First-principles data

β-silver aluminate, under biaxial strain of -1.2% in the (001) plane by PET-OMat-S (machine-learned potential) -> cell volume per atom 13.0 Å3/atom; vs observed: unstrained AgAlO2 (Pna21): volume = 12.73 Å³/atom (diffraction)
TaCu3S3Te [R3m] by BEEF-vdW -> cell volume per atom 23.1 Å3/atom
ordered In0.2Ga0.8P [I-4m2] by vdW-DF-cx -> cell volume per atom 21.2 Å3/atom
ordered Ga0.25Al0.75As [P3m1] by r2SCAN -> cell volume per atom 22.9 Å3/atom